How well do first-principles methods describe TlNO2 (P3121)?

Lattice constant a. Calculations give 5.552 Å with DFT-r2SCAN and 5.684 Å with DFT-HSE06. Measurements give 5.549 Å (neutron powder diffraction).

Lattice constant c. Calculations give 7.499 Å with DFT-HSE06 and 7.327 Å with DFT-r2SCAN. In the lab it is 7.323 Å (neutron powder diffraction).